Calculated properties

the reaction Al(iPr-amd)Cl* → Al(iPr-amd)* + Cl* on Al/Ni-terminated NiAl(110) (iPr-amd: N,N'-diisopropylacetamidinate) was studied in optB88-vdW//rev-vdW-DF2 (remark: this method puts whole depositions too far uphill), where its ΔE_rxn (species adsorbed separately) equals 0.47 eV.

Within transition-state theory on HSE06-D3(BJ)//r2SCAN+rVV10, the reaction [C2H3O2]* + Hf(NMe2)4 → NMe2* + [C2H3O2]Hf(NMe2)3* (Hf(NMe2)4 = tetrakis(dimethylamido)hafnium) at a full inhibitor layer of acetic acid (bound by AcOH + OH* → C2H3O2* + H2O; 5.7 per nm²), less one molecule per cell, on wurtzite-structure (B4) CoO(0001) with 5.7 bridging OH per nm², standing in for the native oxide of cobalt (surface cell area 1.40 nm², p = 10 Pa) (remark: not checked against measurements; from a constrained structure, not a true saddle; other bonds change too; the top may be a constrained point on the way into the layer; with estimated vibrations) is found to have a log10 of the first-order rate constant for reaction of the adsorbed species, in s⁻¹, at 250 °C of -15.1.

Within RPBE-D3//r2SCAN+rVV10, AlMe3 adsorbed on hydroxylated wurtzite ZnO(10-10), with 3.0 terminal OH, 3.0 bridging OH and 3.0 H2O per nm² (molecular adsorption, coverage 0.75 nm⁻²) (remark: not checked against measurements; a bond of the surface opens) is found to have an adsorption energy with respect to half a free trimethylaluminium dimer of -1.06 eV.

one Ti solute atom at a substitutional site 1.7 Å under the FM Ni(100) surface was studied in r2SCAN+rVV10 on rescaled rev-vdW-DF2 geometries (remark: the same calculation in rev-vdW-DF2 missed its lab check on pure metals), where its E_sub (Ti from Ti(s), Ni to FM Ni(s)) equals -1.38 eV and its impurity segregation energy, E(this site) − E(same site type 5.2 Å deep) equals -0.13 eV.

the elementary step COH* → OH* + C* on the Ru/Si-terminated (110) surface of RuSi in the CsCl structure was studied in r2SCAN+rVV10//rev-vdW-DF2 (remark: the same calculation in rev-vdW-DF2 missed its lab check; the surface itself rearranges), where its reaction barrier measured from the adsorbed reactant equals 1.14 eV.

The removal of one surface atom as SiF4(g) on (101) face of low cristobalite (SiO2), starting from 4.9 F nm⁻², following replacement of 2.5 O nm⁻² at a ratio of 2 F per O (A = 1.63 nm² per surface cell) was studied in RPBE//r2SCAN+rVV10 (remark: not checked against measurements; an upper bound), where its ΔE_rem (minimum over sites found, any ligands supplied by the surface) equals 5.10 eV.

adsorbed MoO2 on Mo(111) was studied in rev-vdW-DF2, where its shortest adsorbate-surface Mo-Mo bond length equals 2.46 Å, its smallest bond length between O of the adsorbate and Mo of the surface equals 2.06 Å and its length of the Mo–O bond in the adsorbed state equals 1.98 Å.

one bromine atom incorporated on the aluminum sublattice of CoAl at 4.1 Å below the Al/Co-terminated (110) face was studied in RPBE on rescaled rev-vdW-DF2 geometries (remark: the same calculation in rev-vdW-DF2 missed its lab check on pure metals), where its E_f(Br_Al) vs. HBr(g) − 0.5 H2(g) and solid Al equals 5.93 eV.

O-vacancy defect in a-In-Ga-Zn-O of metal composition In:Ga:Zn = 1:2:1 (atomic) (mean over samples) was studied in DD-PBE0 (remark: a learned potential made the glass; not checked against measurements), where its minimax barrier for long-range diffusion starting at the lowest-energy site, charge state +2 equals 1.59 eV.

Within r2SCAN+rVV10, a short-circuited thin-film capacitor of (001)-oriented P4mm BaTiO3 contacted by the SrO planes of two SrRuO3(001) electrodes (17 cation planes thick, ending in TiO2, cubic perovskite SrRuO3 strained to fit the film, abrupt single-domain model, with Zr in place of all the outermost cations at its top interface, polarized away from the top interface, at the interface that the polarization points away from) (remark: not checked against measurements) is found to have an interplanar distance from the film's interfacial cation layer to the nearest electrode plane of 2.16 Å, an interface-plane rumpling on the electrode side of 0.06 Å, a net charge of the nearer electrode half by Bader partitioning, normalised to interface area of 1.42 e/nm², an avg. Bader charge, outermost film O of -1.38 e and a greatest out-of-plane protrusion of the film's O atoms past its interfacial cation layer of 0.23 Å.

A C atom (in C3H5O2; bonded to 2 H and 2 C) of reacted EtCOOH (split into C3H5O2 (on Zr) and H (on O)) on hydroxylated monoclinic ZrO2(-111), with 4.5 bridging OH per nm² (coverage 0.75 per nm²) was studied in PBEsol ΔSCF on r2SCAN+rVV10 geometries (remark: not checked against measurements; other products may be lower), where its core-level C 1s binding-energy shift (relative to C bonded to 2 H and 2 C in gaseous EtCOOH) equals -1.59 eV.

the reaction CNH* → NH* + C* on N/Ti-terminated TiN(100) was studied in r2SCAN+rVV10//rev-vdW-DF2 (remark: not checked against measurements), where its ΔE_rxn (species adsorbed separately) equals 0.86 eV.

Within DFT (r2SCAN), tetragonal lanthanum platinum borocarbide (I4/mmm, #139) is found to have a lattice parameter along the a axis of 3.883 Å and a unit-cell parameter c of 10.755 Å. Measurements on LaPt2B2C (I4/mmm) find a = 3.868 Å.

Sb-doped 3C-SiC (F-43m, 7.6×10²⁰ cm⁻³, 1.56% of C sites substituted) (periodic charge-neutral doping, pristine r2SCAN lattice constants, SOC not included) was studied in LAK on r2SCAN geometries (remark: not checked against measurements), where its zone-folding-corrected Fermi velocity ratio v_F(doped)/v_F(undoped band) equals 1.01, its unfolded spectral weight at the Fermi wave vector k_F equals 79 %, its contribution of antimony orbitals to the band on the Fermi surface (FS) equals 3.8 % and its band weight on replaced host atom (undoped, at FS) equals 0.4 %.

An O atom (bonded to 2 Ga and 1 Zn; 3.32 Å from the defect) at an O vacancy (charge 0; the missing O was bonded to 1 Ga and 3 Zn; nearest metals Zn at 1.5 Å, Ga at 1.7 Å, Zn at 1.8 Å, Zn at 2.5 Å and Ga at 3.3 Å) in amorphous Ga-Zn mixed oxide with a molar Ga-to-Zn ratio of 1:1 was studied in DFT (r2SCAN) (remark: not checked against measurements; a learned potential made the glass; with the core hole its sign may differ), where its initial-state chemical shift of the O 1s binding energy from its mean in the defect-free film equals -0.33 eV and its O 1s binding energy shift in the initial-state approximation, relative to the same atom without the defect equals -0.05 eV.

Within r2SCAN+rVV10, a free-standing (001) film of 6 cation layers cut from polar orthorhombic (Pca21) HfO2 (polar axis c, with 2 × (OH⁻ added on the positive face and H⁺ added on the negative face) per 26 Å² cell, faces named by its polarization as cut) (remark: not checked against measurements; the film left that phase as it relaxed, and what it became depends on the search) is found to have an average Bader charge on the cations of cation plane 1, counting from the surface with positive polarization charge of 2.64 e, an average Bader charge on the cations of cation plane 2, counting from the surface with positive polarization charge of 2.65 e, an average Bader charge on the cations of cation plane 3, counting from the surface with positive polarization charge of 2.65 e, an average Bader charge on the cations of cation plane 4, counting from the surface with positive polarization charge of 2.65 e, an average Bader charge on the cations of cation plane 5, counting from the surface with positive polarization charge of 2.65 e and an average Bader charge on the cations of cation plane 6, counting from the surface with positive polarization charge of 2.64 e.

Within r2SCAN + T-matrix and Boltzmann transport, Ge on In's site in ZnInGaO4 (R3m) (ordered model, charge +1, no free-carrier scattering, 1e20 defects/cm³, averaged over directions) (remark: this method missed its lab check on dopants that give free carriers; the defect's scattering is probably a little low; the real, disordered material conducts heat much less well) is found to have a κ_L at 200 K of 38.6 W/m·K, a κ_L at 400 K of 16.3 W/m·K and a κ_L at 600 K of 10.4 W/m·K.

Within TASK on r2SCAN+rVV10 geometries, V-doped 2H-MoSe2 (P63/mmc) with 3.12% of Mo sites substituted (5.0×10²⁰ cm⁻³) (layered crystal in bulk form, neutral dopant superlattice, r2SCAN+rVV10 cell parameters of the undoped host, SOC excluded) (remark: not checked against measurements; the mass is rough, as the band is strongly mixed) is found to have a zone-folding-corrected Fermi velocity ratio v_F(doped)/v_F(undoped band) of 0.95.

the gas-phase reaction Se(NiPr2)2 → Se(NiPr2) + NiPr2 was studied in PBE0-D3(BJ) (remark: not checked against measurements), where its bond dissociation enthalpy, ΔH_298 equals 146.5 kJ/mol and its entropy of reaction, ΔS_rxn (T = 298 K, P = 1 bar) equals 210 J/(mol K).

Within ωB97M-V//ωB97X-D3(BJ), gaseous GaMe3(AsH3) (name: (arsine)trimethylgallium) (remark: not checked against measurements) is found to have an IE_v of 9.08 eV and an IP_ad of 8.05 eV.

Al(acac)(CH3)(ads) on Cu(111) (acac: acetylacetonate) was studied in rev-vdW-DF2, where its net Bader charge of the adsorbate equals 0.43 e, its adsorption-induced work function shift Δφ for a surface area of 0.9 nm² per adsorbate equals -0.94 eV and its highest harmonic vibrational frequency of the adsorbate equals 3116 cm-1.

Within r2SCAN on HSE06 geometries, a complex of a substitutional Sn impurity and the Si self-interstitial in diamond cubic elemental silicon (Fd-3m, #227) (charge +1, spin 1/2, about Cs symmetry, nucleus: Si with 6 Si at 2.43 to 2.77 Å and 1 Sn at 2.68 Å, part of the defect and with the most spin) (remark: this charge is never the stable one) is found to have a spin-up minus spin-down electron count in the atom's Voronoi cell of 0.231 electrons.

Within rev-vdW-DF2//r2SCAN+rVV10, the reaction Hf(NMe2)4 → C8H23HfN4* + H* (by C-H scission; Hf(NMe2)4 = tetrakis(dimethylamido)hafnium) at a full inhibitor layer of bis(dimethylamino)dimethylsilane (bound by SiMe2(NMe2)2 → SiC6H17N2* + ½ H2; 1.2 per nm²) on bare Pt(111) (1.67 nm² cell) (remark: not checked against measurements; other bonds change too) is found to have an energy of the adsorbed products relative to the separated reactants of -1.10 eV.

Within DFT-PBEsol, hexagonal LaZn5 (P6/mmm, #191) (at the r2SCAN equilibrium geometry) is found to have a (ρ₀λ)_a, constant mean free path of 19.9 ×10⁻¹⁶ Ω m², a ρ₀λ product along c (constant mean free path approximation) of 12.8 ×10⁻¹⁶ Ω m² and a ratio λ/⟨σ⟩ of mean free path to direction-averaged conductivity (constant λ) of 16.8 ×10⁻¹⁶ Ω m².

The reaction HfCl4 → HfCl3* + Cl* at a full inhibitor layer of 2,2,6,6-tetramethyl-3,5-heptanedione (enol) (bound by Hthd → C11H19O2* + ½ H2; 1.9 per nm²) on bare Ru(0001) (1.57 nm² cell) was studied in r2SCAN+rVV10 (remark: not checked against measurements; a higher saddle may lie on the way; other bonds change too; the inhibitors move aside, over an unknown barrier), where its transition-state energy relative to the separated reactants equals -2.15 eV and its shift of the transition-state energy by the inhibitor, inhibited less uninhibited surface, each at its best site equals 0.67 eV.

An O atom (bonded to 4 Zn; 2.99 Å from the defect) at interstitial H (charge +1; as a hydroxyl; nearest metals Ga at 2.4 Å, Zn at 2.4 Å, Zn at 2.4 Å, Zn at 2.7 Å and Zn at 2.9 Å) in amorphous Ga-Zn mixed oxide with a molar Ga-to-Zn ratio of 1:2 was studied in LAK on r2SCAN geometries (remark: such values missed their lab check; a learned potential made the glass; includes a lasting rearrangement of the glass), where its nuclear quadrupole coupling constant C_Q of ¹⁷O equals 2.29 MHz.

Within DFT (r2SCAN), a Ga atom (neighbours O at 1.86, 1.88, 1.88, 2.10 and 2.12 Å; nearest metal Ga at 2.88 Å; 5.93 Å from the defect) at an O vacancy holding one H (charge 0; as H on metal; the missing O was bonded to 2 Ga; nearest metals Ga at 1.8 Å, Ga at 2.5 Å, Zn at 2.7 Å, Ga at 2.8 Å and Zn at 3.0 Å) in amorphous In-Ga-Zn-O (In:Ga:Zn = 1:4:1) (remark: a learned potential made the glass; this form is never the stable one in HSE06) is found to have a spin-up minus spin-down s-electron count in the atomic PAW sphere of 0.004 electrons, an on-site p spin magnetisation within the PAW radius of 0.003 electrons and an atomic d spin population ρ_d within the PAW radius of 0.001 electrons.

the AsF2 + O⁻ channel of DEA to gaseous AsOF2 was studied in B2GP-PLYP-D3(BJ)//ωB97X-D3(BJ) (remark: not checked against measurements), where its thermochemical threshold at 0 K equals 1.80 eV.

An In atom (bonded to 5 O; to 6 O without the defect; 2.47 Å from the defect) at an O vacancy (charge 0; the missing O was bonded to 3 In; nearest metals In at 1.5 Å, In at 2.1 Å, In at 2.5 Å, Zn at 2.8 Å and Zn at 3.3 Å) in amorphous In-Ga-Zn oxide (In:Ga:Zn = 4:2:3) was studied in DFT (r2SCAN) (remark: not checked against measurements; a learned potential made the glass; with the core hole its sign may differ), where its initial-state chemical shift of the In 1s binding energy from its mean in the defect-free film equals 0.26 eV and its In 1s binding energy shift in the initial-state approximation, relative to the same atom without the defect equals 0.17 eV.

A complex of a Mg-for-In substitution and an In vacancy in cubic indium sesquioxide (charge 0, spin 1, on the In site with 6 O at a mean 2.18 Å and the In site with 6 O at a mean 2.19 Å, about C1 symmetry, nucleus: O with 3 In at 2.06 to 2.15 Å, 3.61 Å from the atom with the most spin) was studied in PBEsol on HSE06 geometries, where its isotropic ¹⁷O HFCC equals -2.93 MHz, its ¹⁷O dipolar hyperfine coupling T (A∥ = a_iso + 2T) equals -4.90 MHz, its ¹⁷O quadrupole coupling constant equals 5.13 MHz and its spin-up minus spin-down electron count in the atom's Voronoi cell equals 0.062 electrons.

Within rev-vdW-DF2, the (102) facet of orthorhombic nickel monosilicide (Pnma, #62) (outer planes as cut: Si/Ni/Si/Si at depths of 0.0/0.1/0.3/0.4 Å, axes: 5.2 × 3.4 × 5.6 Å) (remark: not checked against measurements) is found to have a workfunction of 4.86 eV. In the lab, NiSi (Pnma) shows a work function of 4.82 eV.

Within rev-vdW-DF2, the reaction Si2H6* + Cl* → SiH3SiH2* + HCl* on Si-terminated TaSi2(10-12) (remark: a lower path, on which other bonds change too, may exist) is found to have a TS Si···H distance (bond cleavage) of 2.10 Å, a H-Cl separation at the saddle point for the nascent bond of 1.61 Å, a ν‡ (magnitude of the imaginary frequency, fixed slab) of 940 cm-1, a q_ads(TS), net Bader charge of -0.72 e and a ZPE correction to the forward barrier of -0.13 eV.